First-principles data

We ran PBEsol on theta-tantalum mononitride [No. 187] (at 3 GPa) and found that its atomic volume is 10.6 Å³/atom. Measurements on TaN (P-6m2) at ambient pressure find a volume of 10.78 Å³/atom (diffraction). We ran PBEsol on triclinic Si3GeN4SeO [No. 1] (P1 ordering, 42% unlike pairs) and found that its atomic volume is 13.2 Å³/atom.